Task: estimate the PBE+D3(BJ) result for a neutral vacant F site (2-fold site) in ordered Mg$_{0.5}$Hg$_{0.5}$F$_{2}$ [Cmmm, orthorhombic] (biaxially strained by -0.8% in the (100) plane (tetragonal {110}), cell of 24 atoms) (remark: doubtful).
Answer: total spin magnetic moment of the cell 0.105 Bohr magnetons and largest atomic spin magnetic moment 0.068 Bohr magnetons

Q: What does PBEsol give for TiAl$_{4}$ [R$\bar{3}$m, rhombohedral]?
A: The near-Fermi-level density of states (DOS, window half-width ≈ 0.2 eV) is 0.585 states/eV per atom.

Q: What does LDA give for a neutral Cu interstitial defect in Mg$_{2}$TiGeO$_{6}$ [R3, rhombohedral] (supercell of 40 atoms) (remark: doubtful)?
A: The total spin magnetic moment of the cell is 0.366 Bohr magnetons and the largest atomic spin magnetic moment is 0.093 Bohr magnetons.

Task: estimate the PET-OMAD-S (machine-learned potential) result for an Al atom occupying an In lattice site (next to 10 Au and 2 Ni) in Ni$_{5}$Au$_{7}$AgIn$_{3}$ [Amm2, orthorhombic] (1/6 substitution).
Answer: substitutional energy -0.7 eV

Task: estimate the PBEsol result for ordered Nb$_{3}$Al$_{0.5}$In$_{0.5}$ [Pm$\bar{3}$, cubic].
Answer: near-Fermi-level density of states (DOS, window half-width ≈ 0.4 eV) 1.228 states/eV per atom

Q: What does PBE give for a neutral C-on-Al antisite defect in antiperovskite Sc$_{3}$AlC (supercell of 40 atoms)?
A: The average outward relaxation of the first-neighbor shell around the defect is -0.003 Å and the maximum host-atom displacement Δr$_{max}$ is 0.117 Å.

Task: estimate the LDA result for MnGaSn (100) [P4/nmm, tetragonal] (10.1 Å thick).
Answer: mean nearest-neighbour (NN) spacing 2.509 Å, distance between the top and bottom atomic planes of the slab 8.574 Å and smallest interatomic separation 2.409 Å

Q: What does PBE give for a neutral Ge vacancy (site 1 of 2) in SiGe2N4 [P21/m] (28-atom cell)?
A: The largest atomic spin magnetic moment is 0.962 Bohr magnetons.

Task: estimate the PBEsol result for a two-dimensional crystal of InSe.
Answer: in-plane ⟨Y$_{2D}$⟩ 49.97 N/m

Task: estimate the HSE06@PBE result for InGaS$_{3}$ (010) [Cm, monoclinic] (5.8 Å thick).
Answer: calculated band gap 3.0 eV
In the lab, bulk InGaS3 (P61) shows a band gap of 2.73 eV (imaging spectroscopic ellipsometry).

Q: What does PET-OMAD-S (machine-learned potential) give for In2AlGaS2Te2 [C2]?
A: The formation energy from the elements is -0.3 eV atom⁻¹.

Task: estimate the PBEsol result for substitutional Al in Ge [P$\bar{3}$m1, trigonal] (1/36 substitution).
Answer: substitutional energy 0.2 eV

Q: What does PBEsol give for a neutral vacant C site in YRh$_{3}$C [Pm$\bar{3}$m, cubic] (supercell of 40 atoms)?
A: The average outward relaxation of the first-neighbor shell around the defect is 0.014 Å and the maximum host-atom displacement Δr$_{max}$ is 0.061 Å.

Task: estimate the PBEsol result for N substituting for O in Sr6SiGeO2 [Imm2] (12.5% N).
Answer: unit-cell parameter a 7.077 Å, length of lattice vector b 10.02 Å, lattice parameter c 7.106 Å, average distance from the impurity site to the 6 nearest atoms 2.503 Å and relative variation of the volume per atom 0.476 %

Task: estimate the PBE0@PBE result for the (001) surface of Mg2ZnO3 [I4/mmm] (19.0 Å film).
Answer: calculated E$_{g}$ (direct) 5.534 eV

Q: What does PBE give for Hf$_{3}$GeO$_{8}$ [C2/m, monoclinic]?
A: The average distance d$_{avg}$ from Hf to the 6 nearest atoms is 2.100 Å.

Q: What does PBEsol give for rock-salt TiN (001) [Fm$\bar{3}$m, cubic] (8.4 Å thick)?
A: The mean nearest-neighbour (NN) spacing is 2.027 Å, the distance between the top and bottom atomic planes of the slab is 6.387 Å and the smallest interatomic separation is 1.955 Å.

Q: What does vdW-DF-cx give for Ta$_{2}$NbN$_{3}$ [P$\bar{6}$m2, hexagonal]?
A: The near-Fermi-level density of states (DOS, window half-width ≈ 0.4 eV) is 0.083 states/eV per atom.

Q: What does LDA give for a neutral F interstitial defect in ordered W$_{0.25}$Mo$_{0.75}$Se$_{2}$ [P$\bar{6}$m2, hexagonal] (36-atom supercell, referenced to the pure elements) (remark: doubtful: it includes the strain energy of another functional's geometry)?
A: The defect formation energy is 1.2 eV.

Q: What does PBEsol give for a neutral Si vacancy (site 1 of 2) in SnGeSi2O8 [Imm2] (36-atom cell) (remark: doubtful: the moment doesn't fit the electron count, so bands are partly filled on this k-mesh)?
A: The calculated largest gap near E$_{F}$ is 2.416 eV and the calculated highest occupied to lowest unoccupied eigenvalue gap is 0.000 eV.

Task: estimate the PET-OMat-S (machine-learned potential) result for Cs2Rb2Au7Sn2 [R3m].
Answer: modulus of rigidity (Hill average) 10.46 GPa, Young's modulus (Voigt–Reuss–Hill average) 28.33 GPa, maximum zone-centre phonon frequency ω$_{max}$ of the modelled cell 166.1 cm^-1, mixing energy relative to Cs$_{4}$Au$_{7}$Sn$_{2}$ and Rb$_{4}$Au$_{7}$Sn$_{2}$ in the R$\bar{3}$m structure 0.805 meV/atom, Poisson's ratio (Voigt–Reuss–Hill average) 0.354 and polycrystalline longitudinal sound velocity 2.393 km/s

Task: estimate the PBE+D3(BJ) result for a two-dimensional crystal of HfSnSe$_{2}$Te$_{2}$ [Pm, monoclinic] (1-layer-thick film).
Answer: cleavage energy E$_{cl}$ 0.4 J/m²

Q: What does PBE give for Ba$_{2}$CaHf$_{2}$ZrO$_{9}$ [Amm2, orthorhombic] (remark: doubtful: the cell and its end members may not have kept one structure)?
A: The mixing energy relative to Ba$_{2}$CaHf$_{3}$O$_{9}$ and Ba$_{2}$CaZr$_{3}$O$_{9}$ in the Amm2 structure is 0.73 meV/atom.

Task: estimate the LDA result for a neutral vacant W site (site 2 of 2) in W$_{2}$MoN$_{3}$ [Amm2, orthorhombic] (supercell of 30 atoms) (remark: doubtful: the average over energy may be far from the value at the Fermi level itself, and can even change the other way).
Answer: near-Fermi-level density of states (DOS, window half-width ≈ 0.4 eV) 0.454 states/eV per atom